DFT results

HfTi₅N₄O₆ in Cm, substitutional Zr impurity at the Ti site (site 2 of 5), site fraction 1/15 by HSE06 → calculated largest gap near EF 2.986 eV, calculated HOMO-LUMO energy gap ΔEHL 2.986 eV
Cs₂Hg₃Se₄ in C2/m by PBEsol+D3(BJ) → calculated largest gap near EF 1.145 eV, calculated HOMO-LUMO energy gap ΔEHL 1.145 eV [observed: Cs2Hg3Se4 (Ibam): band gap = 2.1 eV]
SiO2 in P6322, H substituting for O (site 1 of 2), 1 in 24 by GW (G0W0 from r2SCAN) (remark: doubtful) → calculated largest gap near EF 4.359 eV [observed: undoped SiO2 (quartz, P3121): band gap = 9.0 eV (approximate)]
Li₂SiTeO₆ in R3, substitutional vanadium impurity at the Te site, site fraction 1/7 by HSE06 → calculated largest gap near EF 3.233 eV, calculated HOMO-LUMO energy gap ΔEHL 0.720 eV, net spin magnetisation per cell 1 Bohr magnetons, largest local magnetic moment (spin contribution) 0.269 Bohr magnetons
cubic Sc₂O₃ by WC → calculated largest gap near EF 3.841 eV, calculated HOMO-LUMO energy gap ΔEHL 3.841 eV [observed: band gap = 5.7 eV]
Sc₄In₃AlN₈ in Pmm2, neutral vacancy on the In sublattice (site 2 of 2), calculated in a cell of 32 atoms by HSE06 → calculated largest gap near EF 1.286 eV, calculated HOMO-LUMO energy gap ΔEHL 0.000 eV
SrZnF₄ in C2/c, substitutional Ba impurity at the Sr site, site fraction 1/4 by vdW-DF3-opt2 → calculated largest gap near EF 4.996 eV, calculated HOMO-LUMO energy gap ΔEHL 4.996 eV
O₂I in P2₁/c, neutral O interstitial, calculated in a cell of 24 atoms by rVV10 → calculated largest gap near EF 1.403 eV, calculated HOMO-LUMO energy gap ΔEHL 1.403 eV
HfS₃ in P2₁/m by DD-RSH-CAM → calculated largest gap near EF 2.243 eV, calculated HOMO-LUMO energy gap ΔEHL 2.243 eV [observed: band gap = 2.45 eV (monoclinic P2_1/m, single crystal, UV-VIS absorption)]
Ag₃Cu₃P₂S₈ in P1 by PBEsol+D3(BJ) → calculated largest gap near EF 0.966 eV, calculated HOMO-LUMO energy gap ΔEHL 0.966 eV [observed: Ag1.5Cu1.5PS4 (alloy, Pmn21): band gap = 2.37 eV (diffuse reflectance)]
tetragonal perovskite PbTiO₃, substitutional Ge impurity at the O site (1-fold site), site fraction 1/18 by DSH → calculated largest gap near EF 1.287 eV, calculated HOMO-LUMO energy gap ΔEHL 1.287 eV, net spin magnetisation per cell 2 Bohr magnetons, largest local magnetic moment (spin contribution) 0.521 Bohr magnetons
LiSnBr₃ in R3c by DD-PBE0 → calculated largest gap near EF 4.601 eV, calculated HOMO-LUMO energy gap ΔEHL 4.601 eV
α-Si₃N₄, substitutional Se impurity at the Si site (site 1 of 2), site fraction 1/12 by HISS → calculated largest gap near EF 4.232 eV, calculated HOMO-LUMO energy gap ΔEHL 4.232 eV [observed: undoped Si3N4 (P31c): optical gap = 5.6 eV (powder, diffuse reflectance edge)]
Ba2SnTe3 in P-3m1 by r2SCAN → calculated largest gap near EF 1.669 eV, calculated HOMO-LUMO energy gap ΔEHL 1.669 eV
TiSi₇C₈ in Cm, neutral C-on-Si antisite defect (site 5 of 7), calculated in a cell of 64 atoms by HSE06 → calculated largest gap near EF 2.464 eV, calculated HOMO-LUMO energy gap ΔEHL 2.464 eV
MgY₂O₄ in Imma, neutral vacancy on the Mg sublattice, calculated in a cell of 28 atoms by PBE0 (remark: doubtful: the cell, or its vacuum, may be too small for this result) → calculated largest gap near EF 2.741 eV, calculated HOMO-LUMO energy gap ΔEHL 2.675 eV
NaAgCl6 in P-1 by r2SCAN+D3(BJ) → calculated largest gap near EF 1.976 eV, calculated HOMO-LUMO energy gap ΔEHL 0.983 eV
Mg₂Cd₃Se₃Te₂ in Cm by PBEsol0 → calculated largest gap near EF 1.803 eV, calculated HOMO-LUMO energy gap ΔEHL 1.803 eV
Sc3InS6 in R3 by TASK → calculated largest gap near EF 2.300 eV, calculated HOMO-LUMO energy gap ΔEHL 2.300 eV
LiBaP in P6̄m2, substitutional Sr impurity at the Ba site, site fraction 1/8 by PBEsol → calculated largest gap near EF 0.630 eV, calculated HOMO-LUMO energy gap ΔEHL 0.630 eV
ordered Cs₀.₅K₀.₅O in C2/c, neutral vacancy on the K sublattice, calculated in a cell of 32 atoms by DSH (remark: doubtful: the cell's symmetry or starting geometry may have kept it from a lower structure) → calculated largest gap near EF 2.285 eV, calculated HOMO-LUMO energy gap ΔEHL 1.702 eV, largest local magnetic moment (spin contribution) 0.263 Bohr magnetons
α-Zn₃P₂ in P4₂/nmc, substitutional Te impurity at the P site (site 1 of 3), site fraction 1/16 by r2SCAN → calculated largest gap near EF 0.660 eV, calculated HOMO-LUMO energy gap ΔEHL 0.000 eV [observed: undoped Zn3P2 (tetragonal, P42/nmc): band gap = 1.5 eV (direct)]
MgCdZn₄Te₆ in Pmm2 by HSE06 → calculated largest gap near EF 2.107 eV, calculated HOMO-LUMO energy gap ΔEHL 2.107 eV
GeSi₂N₄ in P2₁/m, substitutional In impurity at the Si site (site 1 of 2), site fraction 1/8 by PBEsol (remark: doubtful: the moment doesn't fit the electron count, so bands are partly filled on this k-mesh) → calculated largest gap near EF 3.013 eV, calculated HOMO-LUMO energy gap ΔEHL 0.000 eV